Computed values

Ti2Be2C3 in R-3m | r2SCAN | calculated energy band gap: 0.0 eV
trigonal Ta4Ca2C5 in P-3m1, #164 | r2SCAN | ΔH_f: -0.5 eV atom⁻¹
orthorhombic NiNbB (150) surface in Cmcm, #63, spin-unpolarized | r2SCAN | γ_surf: 2.9 J m⁻²
tetragonal Zn3Mg4O7 in I4/mmm, #139 | r2SCAN | ΔH_f: -2.4 eV atom⁻¹
Ag2MoO4 in Fd-3m | r2SCAN | ΔH_f: -1.3 eV atom⁻¹ [measured: formation enthalpy = -840.9 kJ/mol]
KBa6TiRu4O18 in P-3m1 | r2SCAN+rVV10 | K_0: 78 GPa
double perovskite tricalcium tungstate | HSE06 | ΔH_f: -2.8 eV atom⁻¹ [measured: formation enthalpy = -2933 kJ/mol (298 K)]
KNa3B32P36 in P-4m2 | r2SCAN | mean atomic volume: 13 Å³/atom
orthorhombic Hf2CsN3 in Cmc2_1, #36 | r2SCAN | calculated energy band gap: 2.5 eV
tetragonal zinc selenate (001) surface in I-4, #82 | r2SCAN | γ_surf: 0.5 J m⁻²
orthorhombic Be3Zn2MgS6 in Pna2_1, #33 | r2SCAN | electron effective mass for density of states calculations: 1.92 mₑ | hole DOS mass: 1.52 mₑ | lightest principal electron mass: 0.43 mₑ | maximum directional electron effective mass: 2.84 mₑ | energy of the next band above the CBM at the same k-point, relative to the CBM: 0.02 eV | hole effective mass in the lightest direction: 0.95 mₑ
cubic IrRuY2 (110) surface in Fm-3m, #225 | r2SCAN (remark: on (110), next to Ru and Y) | r2SCAN energy of CH4 fragments coadsorbed on neighboring sites: -1.61 eV
monoclinic V4SrO8 in C2/m, #12 | r2SCAN+U (remark: the magnetic order is undecided) | largest local moment: 1.43 μ_B | saturation magnetic polarisation J_s: 0.39 T | energy advantage of parallel spin alignment over the best alternative arrangement: 0.0 meV per magnetic atom
VWCoNiB2 in Pmn21 | r2SCAN | K_0: 317 GPa
tetragonal Bi2SnMg (211) surface in I-42d, #122 | r2SCAN+rVV10 | γ_surf: 0.5 J m⁻²
monoclinic Ti3O3N2 in C2/m, #12, substitutional Al impurity at the Ti site | the study of a defect (r2SCAN, against HSE06's band edges) | defect formation energy for a midgap Fermi level, minimized over the allowed atomic chemical potentials: 1.61 eV
trigonal Ga4In10Se21 in P31c, #159 | r2SCAN+rVV10 | mean atomic volume: 27 Å³/atom
cubic DyNaO2 in Fd-3m, #227 | r2SCAN+rVV10 | ΔH_f: -3.1 eV atom⁻¹
orthorhombic PbHgCd4O10B2 in Pnma, #62 | r2SCAN | ΔH_f: -1.5 eV atom⁻¹
Ba2In2Se5 in Pbca | r2SCAN+rVV10 | mean atomic volume: 31 Å³/atom [measured: volume = 30.57 Å³/atom (diffraction)]
orthorhombic Ga6Te5Se in Cmc2_1, #36 | HSE06 | calculated energy band gap: 1.2 eV
triclinic Ni9O10 in P-1, #2 | r2SCAN+U | modulus of rigidity: 98 GPa | Young's modulus: 250 GPa
monoclinic ordered GaSb0.125As0.875 in C2, #5 | r2SCAN | ΔH_f: -0.4 eV atom⁻¹
monoclinic GaSr3LiAs2S2 in P2/m, #10 | r2SCAN | ΔH_f: -1.6 eV atom⁻¹